| Formula | Symmetry | Theory | Average volume per atom [Å^3/atom] | measured |
|---|---|---|---|---|
| HgSeTe2Zn2 | Imm2, No. 44 | Stillinger-Weber (force field) | 28.1 | - |
| wurtzite CdTe | P63mc | PET-OMat-S (machine-learned potential) | 36.4 | CdTe (F-43m): volume = 34.01 Å³/atom (diffraction) |
| Ge2Hf2ScSi2Zr | Pm, No. 6 | DFT-PBEsol | 17.5 | - |
| O3SSr | P2_1/m, No. 11 | SevenNet-l3i5 (machine-learned potential) | 14.9 | - |
| Ga6NP5 | P31m, No. 157 | PET-OMat-S (machine-learned potential) | 19.1 | - |
| YGaO3 | R-3c | DFT (LDA) | 10.7 | - |
| CoIrMo4W2 | Pm, No. 6 | DFT-PBE | 15.2 | - |
| Br2CdCsI | P4/mmm, No. 123 | DFT-PBEsol | 35.6 | - |
| H2Sr | Fm-3m, No. 225 | DFT-PBE | 16.9 | H2Sr (Pnma): volume = 14.93 Å³/atom (293 K, diffraction) |
| CIn2O | P3m1, No. 156 | SevenNet-l3i5 (machine-learned potential) | 16.8 | - |
| AlN2Sc | C2/m, No. 12 | DFT-PBE | 10.1 | - |
| BaBiNa | P-62m, No. 189 | PET-OMat-S+D3(BJ) (machine-learned potential) | 36.1 | volume = 36.16 Å³/atom (diffraction) |
| Bi3CoMnSb | Pm, No. 6 | DFT-PBE | 24.1 | - |
| GaIn5PSb5 | Cm, No. 8 | SevenNet-l3i5 (machine-learned potential) | 33.6 | - |
| CuAu-ordered AsGa2P | - | WC | 21.8 | - |
| Ba2TiSnO6 | P4/mmm | DFT-PBE | 13.8 | - |